## K2CuF5 (space group P4/mmm, #123)
DFT-r2SCAN results
maximum local magnetic moment: 1.14 μB
magnetic polarization J: 0.00 T
E(lowest non-FM order) − E(FM): -185 meV per magnetic atom

## RbRuO2 (space group I-42d, #122)
DFT-r2SCAN results
maximum local magnetic moment: 1.26 μB
magnetic polarization J: 0.00 T
modulus of the electron spin polarization P(EF): 0.0 %
E(lowest non-FM order) − E(FM): -100 meV per magnetic atom

## K2AgMoF6 (space group Fm-3m)
r²SCAN+U results
remark: the magnetic order is undecided
maximum local magnetic moment: 1.73 μB
magnetic polarization J: 0.20 T
E(lowest non-FM order) − E(FM): 0.0 meV per magnetic atom

## CoTcO3 (space group C2/c, #15)
DFT-r2SCAN results
maximum local magnetic moment: 2.39 μB
magnetic polarization J: 0.00 T

## KCr5Te8 (space group C2/m, #12)
DFT-PBE results
maximum local magnetic moment: 2.96 μB
magnetic polarization J: 0.09 T
modulus of the electron spin polarization P(EF): 85 %
E(lowest non-FM order) − E(FM): -5 meV per magnetic atom

## technetium tetrachloride (space group P2/c, #13)
r²SCAN+rVV10 results
maximum local magnetic moment: 1.86 μB
magnetic polarization J: 0.00 T
E(lowest non-FM order) − E(FM): -14 meV per magnetic atom

## BCAO (space group R-3, #148)
r²SCAN+U results
remark: the magnetic order is undecided
maximum local magnetic moment: 2.62 μB
magnetic polarization J: 0.41 T
E(lowest non-FM order) − E(FM): 0.0 meV per magnetic atom
lab value: ordered moment 2.9 μB (single crystal, for Co, 4.2 K, helimagnetic, moments in (001) plane, neutron diffraction)

## CsVCl2F (space group Cmcm, #63)
r²SCAN+rVV10 results
maximum local magnetic moment: 2.11 μB
magnetic polarization J: 0.00 T
E(lowest non-FM order) − E(FM): -145 meV per magnetic atom

## ordered FeTe1.5Se0.5 (space group R-3, #148)
DFT-r2SCAN results
maximum local magnetic moment: 3.15 μB
modulus of the electron spin polarization P(EF): 10 %
E(lowest non-FM order) − E(FM): -32 meV per magnetic atom

## silver chromium diselenide (space group R3m, #160)
DFT-r2SCAN results
maximum local magnetic moment: 3.04 μB
magnetic polarization J: 0.43 T
E(lowest non-FM order) − E(FM): 16 meV per magnetic atom
lab value: AgCrSe2 (hexagonal delafossite-type, polar R3m): ordered moment 2.53 μB (for Cr, 1.5 K, neutron powder diffraction), saturation moment per atom 0.7 μB (single crystal, in a saturating field, pulsed-field magnetization)

## U2Co2Sn (space group Pbam)
DFT-r2SCAN results
maximum local magnetic moment: 1.92 μB
magnetic polarization J: 0.41 T
modulus of the electron spin polarization P(EF): 44 %

## NdFeCuGe2 (space group I-4m2, #119)
DFT-r2SCAN results
remark: 4f moments left out
maximum local magnetic moment: 2.59 μB
magnetic polarization J: 0.00 T
modulus of the electron spin polarization P(EF): 0.0 %
E(lowest non-FM order) − E(FM): -84.2 meV per magnetic atom